| Compound | Symmetry | System | Theory | Remark | Result | experiment |
|---|---|---|---|---|---|---|
| tetragonal YSc2InN4 | I4/mmm | - | LDA | doubtful | orientationally averaged effective hole mass (harmonic average) 0.465 m_e | - |
| monoclinic calcium chloride iodide | C2/m | - | r2SCAN+D3(BJ) | - | volume 34.3 Å³/atom | - |
| monoclinic Be2Sn2PAs3 | C2 | under biaxial strain of -1.5% in the (001) plane | rMS-RPBEl | - | strain energy Es 4.276 meV per atom; mean in-plane stress (negative in compression) -2.087 GPa | - |
| rhombohedral SrBi2O4 | R-3m | uniaxial strain ε = +3% along [11-20] | PBEsol+D3(BJ) | - | strain energy Es 1.906 meV per atom; uniaxial stress (+ tensile, − compressive) 1.077 GPa | - |
| InGa2AlO6 | R-3 | - | LDA | - | volume 10.3 Å³/atom | - |
| zinc-blende CdTe | F-43m | - | GLLB-SC | - | theoretical VBM–CBM gap 1.33 eV | band gap = 1.45 eV (cubic) |
| LaAuTe2 | Pnnm | - | HSE06 | - | theoretical VBM–CBM gap 2.00 eV | - |
| M'-yttrium tantalate | - | - | DD-PBE0 | - | theoretical minimum direct band gap 6.673 eV | YTaO4 (C2/c): band gap = 5.0 eV (transmittance) |
| monoclinic Ga3P2Sb | Cm | - | r2SCAN | - | a-axis lattice constant 17.49 Å; b-axis lattice constant 4.016 Å; c 8.050 Å; mass density 4.745 g/cm³; ⟨dNN⟩ 2.405 Å; angle between the a and c axes of the conventional cell 103.4 ° | - |
| Na3BiS4 | I-43m | - | PBEsol | - | me* 0.55 m_e | - |
| monoclinic AlGaTe3 | Cc | under biaxial strain of +1% in the (100) plane | mTASK | - | theoretical minimum direct band gap 1.559 eV | - |
| orthorhombic Ti5Ir | Cmmm | - | PET-OMAD-S (machine-learned potential) | without LO-TO splitting | ω_max(Γ) 274 cm^-1 | - |
| rhombohedral NaAg2ScCl6 | R3 | - | r2SCAN | doubtful | me* 3.00 m_e | - |
| Rb2HfBr4I2 | C2/m | +1.2% uniaxial strain along [010] | r2SCAN | without LO-TO splitting | ω_max(Γ) 195 cm^-1 | - |
| orthorhombic ordered In0.2Al0.8Sb | Imm2 | under biaxial strain of -1.5% in the (001) plane | r2SCAN | - | a-axis lattice constant 4.354 Å; b-axis lattice constant 21.77 Å; c 6.335 Å; mass density 4.601 g/cm³; ⟨dNN⟩ 2.672 Å; smallest first-neighbour distance of indium 2.790 Å | - |
| orthorhombic BaMg2Ge2 | Fmmm | - | r2SCAN | - | theoretical VBM–CBM gap 0.00 eV | - |
| monoclinic bismuth tetroxide | C2/c | uniaxial strain ε = +2% along [001] | r2SCAN | without LO-TO splitting | ω_max(Γ) 662 cm^-1 | - |
| orthorhombic CsRb3Co2O4 | Amm2 | - | SevenNet-l3i5 (machine-learned potential) | - | volume 24.7 Å³/atom | - |
| trigonal InMnGaF6 | P312 | under biaxial strain of -1.5% in the (0001) plane | PBEsol+DMFT | - | largest long-lived d-shell local moment in the paramagnetic state 4.917 μ_B; maximum instantaneous local moment of a d shell 4.926 μ_B | - |
| monoclinic CsInBr2 | C2/c | - | PET-OMat-S (machine-learned potential) | doubtful: it relaxed to a cell whose proportions differ from the given one's by over 8% | Voigt–Reuss–Hill shear modulus 3.49 GPa; Hill Young's modulus EH 9.03 GPa; Hill-averaged Poisson ratio 0.294; longitudinal acoustic velocity (polycrystalline average) 1.806 km/s; polycrystalline transverse sound velocity 0.975 km/s; ΘD (elastic) 90.34 K | - |
| rutile SnO2 | P42/mnm | - | SevenNet-l3i5 (machine-learned potential) | - | energy relative to the Pnma phase -137.3 meV per atom | - |
| rhombohedral ordered In0.75Ga0.25Se | R3m | uniaxial strain ε = +0.8% along [11-20] | r2SCAN+D3(BJ) | without LO-TO splitting | ω_max(Γ) 261 cm^-1 | - |
| MgCd3S4 | C2/m | - | PBEsol | - | volume 19.2 Å³/atom | - |
| trigonal Ba3P2O2Se6 | P-3m1 | under biaxial strain of +1.5% in the (0001) plane | r2SCAN | without LO-TO splitting | ω_max(Γ) 1085 cm^-1 | - |